DFT results

| compound | symmetry | case | method | remark | result | lab value |
|---|---|---|---|---|---|---|
| InGaAlP3(11-20) surface | P3m1 | d_slab = 5.9 Å | HSE06@PBE | - | calculated lowest direct bandgap 1.389 eV | - |
| RuCoSi2(100) surface | P2_1 | d_slab = 13.7 Å | PBE | - | magnetization M 0.08 μ_B/atom | - |
| B20 manganese silicide(001) surface | - | d_slab = 9.0 Å | PBE | - | mean nearest-neighbour (NN) spacing 2.333 angstrom; slab thickness d between the centres of the outermost atoms 7.634 angstrom; shortest interatomic distance 2.292 angstrom | - |
| titanium monosilicide (TiSi) | Cmmm | (010) surface plane, d_slab = 10.3 Å | PBEsol | - | density of states N(E) averaged over approximately E_F ± 0.2 eV 0.716 states/eV per atom | - |
| Ti2W3CN4 | P3m1 | neutral missing Ti atom (VTi) (site 1 of 2), 40-atom cell, μ_i = μ_i(pure element) | optB88-vdW | doubtful: it includes the strain energy of another functional's geometry | energy of formation 2.76 eV | - |
| Ga3Se2S | Cm | atomically thin sheet, 2 monolayers | rev-vdW-DF2 | doubtful | ionization potential 5.95 eV | - |
| ordered Ta0.25Nb0.75SiC2 | I-4m2 | - | PBEsol | - | enthalpy of formation 0.23 eV atom⁻¹ | - |
| PtMn | P4/mmm | Fe incorporated on the Mn sublattice (FeMn), 1/16 substitution | PBEsol | - | density of states N(E) averaged over approximately E_F ± 0.4 eV 0.607 states/eV per atom; near-E_F spin polarization 7.51 %; net μ_spin per cell 0.353 Bohr magnetons; maximum local spin moment 3.444 Bohr magnetons | - |
| ordered Mo0.75W0.25S2 | Imm2 | - | r2SCAN+D3(BJ) | - | cell length a 3.169 angstrom; b-axis lattice constant 24.72 angstrom; unit-cell edge length c 5.489 angstrom | - |
| In2GaPAs2(11-20) surface | P3m1 | d_slab = 6.3 Å | PBE | - | ionization potential 5.08 eV | - |
| Zn2SO | P-4m2 | - | BLYP | doubtful: the differences between the cells may be largely numerical noise or rounding | incompressibility 84 GPa | - |
| ordered Hg0.5Zn0.5F2(100) surface | Cmmm | d_slab = 14.0 Å | PBEsol+D3(BJ) | - | calculated bandgap energy 1.82 eV | - |
| Li6LaYBi4 | P2/m | - | PBE | - | cell length a 7.448 angstrom; b-axis lattice constant 4.706 angstrom; unit-cell edge length c 8.121 angstrom | - |
| wurtzite zinc telluride(10-10) surface | P6_3mc | d_slab = 11.1 Å | PBE | - | ionization potential 4.89 eV | ZnTe (F-43m): ionisation energy 5.79 eV |
| sulphur (S) | Cmmm | (001) surface plane, d_slab = 15.5 Å | PBE | doubtful | mean nearest-neighbour (NN) spacing 2.234 angstrom; slab thickness d between the centres of the outermost atoms 13.43 angstrom; shortest interatomic distance 2.059 angstrom | - |
| zirconium oxide (ZrO2) | P4_2/nmc | (100) surface plane, d_slab = 3.6 Å | HSE06@PBE | - | ionization potential 7.29 eV | - |
| B1 aluminium nitride(110) surface | - | d_slab = 15.7 Å | PBEsol | - | ionization potential 4.58 eV | AlN (P63mc): ionisation energy 9.5 eV (air-exposed epitaxial film, unchanged after sputter and anneal, synchrotron ARUPS) |
| Sc2In(10-10) surface | P6_3/mmc | d_slab = 17.3 Å | PET-MAD-S 1.6 (machine-learned potential) | - | surface formation energy 1.39 J/m2 | - |
| SnZnSe2 | R3m | - | r2SCAN+D3(BJ) | - | calculated lowest direct bandgap 0.664 eV | - |
| IrNiGe2 | P21/m | (010) surface, 5.4 Å film | PW91 | - | surface formation energy 1.64 J/m2 | - |
| Ga5Al2Sb7 | Imm2 | neutral Li interstitial, 28-atom cell, from the pure elements | TPSS | doubtful: it includes the strain energy of another functional's geometry | energy of formation 0.09 eV | - |
| Al2CS(11-20) surface | R3m | d_slab = 8.6 Å | PBEsol | - | electron affinity χ 4.07 eV | - |
| bismuth orthotantalate (BiTaO4) | I4_1/amd | - | PBEsol | - | enthalpy of formation -2.09 eV atom⁻¹ | - |
| AgAu7Zn8 | Pm-3m | - | MACE-MPA-0 (machine-learned potential) | - | formation energy referenced to the Pm-3m phases of AgZn and AuZn -2.325 meV per atom; ν (Hill average) 0.436 | - |
| PtPBr | P3m1 | - | PBE+D3(BJ) | - | enthalpy of formation -0.29 eV atom⁻¹ | - |
| GaAlNAs | P3m1 | (11-20) surface, 3.6 Å film | r2SCAN | - | calculated bandgap energy 2.64 eV | - |
| indium(II) sulfide (InS) | - | atomically thin sheet | HSE06 | - | electron affinity χ 4.29 eV | - |
| MnTaSe2Te2 | P-6m2 | Mg substituting for Mn, 1 in 4 | rVV10 | not the ground state | cell length a 3.565 angstrom; unit-cell edge length c 13.51 angstrom; average of the 6 shortest interatomic distances from the doping site 2.861 angstrom; relative variation of the volume per atom 1.737 % | - |
| NaCl-type sodium iodide | - | - | PBEsol | - | atomic volume 32.9 Å3/atom | volume 33.90 Å³/atom (diffraction) |
| FeW3 | Fm-3m | - | PBEsol | - | incompressibility 288 GPa | - |
| Cd5HgS3Te3 | P3m1 | Bi substituting for Te (site 2 of 3), 1 in 9 | PW91 | doubtful: the moment doesn't fit the electron count, so bands are partly filled on this k-mesh | net μ_spin per cell 0.608 Bohr magnetons; maximum local spin moment 0.139 Bohr magnetons | - |
| MgS | P63mc | (10-10) surface, 7.0 Å film | PBEsol | - | electron affinity χ 3.91 eV | - |